crystal	space group	case	theory	remark	result	expt.
Cu	-	(001) plane strained biaxially by -0.8%	GGA-PBEsol	-	average DOS within approximately ±0.2 eV of the Fermi level 0.297 states/eV per atom; mean carrier speed at the Fermi energy 10.88 10⁵ m/s; isotropically averaged Drude plasma energy 9.127 eV; unscreened plasma energy in the basal plane 9.123 eV; Drude plasma energy ħω_p along the c axis 9.136 eV; orientationally averaged ρλ figure of merit 6.475 10⁻¹⁶ Ω m²	unstrained Cu (Fm-3m): plasma energy = 8.8 eV (Drude fit to optical data), plasma energy = 9.3 eV (bulk), plasma energy = 9.3 eV (bulk, Drude parameter)
IrS2	P42/mnm	-	GGA-PBEsol	-	average DOS within approximately ±0.2 eV of the Fermi level 0.932 states/eV per atom	-
SiC	P-6m2	-	DFT-LDA	-	average DOS within approximately ±0.2 eV of the Fermi level 0.283 states/eV per atom; mean carrier speed at the Fermi energy 10.80 10⁵ m/s; total energy per atom referenced to the zinc-blende (B3) structure 1272 meV atom⁻¹	-
WMoIrPt	Pmm2	-	GGA-PBEsol	-	average DOS within approximately ±0.2 eV of the Fermi level 0.505 states/eV per atom; mean carrier speed at the Fermi energy 5.303 10⁵ m/s; Hill-averaged shear modulus GH 192.2 GPa; Young's modulus (Voigt–Reuss–Hill average) 484.1 GPa; isotropically averaged Drude plasma energy 5.449 eV; orientationally averaged ρλ figure of merit 9.946 10⁻¹⁶ Ω m²	-
fcc Li	-	(110) in-plane biaxial strain of +3.6%, no out-of-plane cell relaxation	optB86b-vdW	-	average DOS within approximately ±0.2 eV of the Fermi level 0.504 states/eV per atom; mean carrier speed at the Fermi energy 8.066 10⁵ m/s; isotropically averaged Drude plasma energy 6.451 eV; orientationally averaged ρλ figure of merit 10.08 10⁻¹⁶ Ω m²; energy relative to the unstrained structure 4.704 meV atom⁻¹; average in-plane normal stress (+ tensile, − compressive) 0.969 GPa	unstrained Li (Im-3m): plasma energy = 6.4 eV (by fitting optical data)
LaAl2Sb2	P-3m1	at the lattice parameters of LaAl2Ge2	WC	-	average DOS within approximately ±0.2 eV of the Fermi level 0.599 states/eV per atom	-
B2 IrAl	Pm-3m	at p = 2 GPa	AM05	doubtful	average DOS within approximately ±0.2 eV of the Fermi level 0.225 states/eV per atom	-
Nb2HfCN2	I4/mmm	-	GGA-PBEsol	-	average DOS within approximately ±0.2 eV of the Fermi level 0.398 states/eV per atom; Hill-averaged shear modulus GH 167.3 GPa; Young's modulus (Voigt–Reuss–Hill average) 425.0 GPa; elastic stiffness constant C11 517.1 GPa; elastic stiffness constant C12 265.9 GPa; elastic stiffness constant C13 124.5 GPa	-
alpha-Ta2C	-	at p = 9 GPa	rSCAN	-	average DOS within approximately ±0.2 eV of the Fermi level 0.223 states/eV per atom	-
NbMoRuC	P-6m2	-	r²SCAN	-	average DOS within approximately ±0.2 eV of the Fermi level 0.579 states/eV per atom	-
MgPd3	Pm-3m	at the lattice parameters of LaPd3	GGA-PBE	-	average DOS within approximately ±0.2 eV of the Fermi level 1.081 states/eV per atom; mean carrier speed at the Fermi energy 2.740 10⁵ m/s	-
Hf2TiN3	P-3m1	-	GGA-PBE	-	average DOS within approximately ±0.2 eV of the Fermi level 0.334 states/eV per atom	-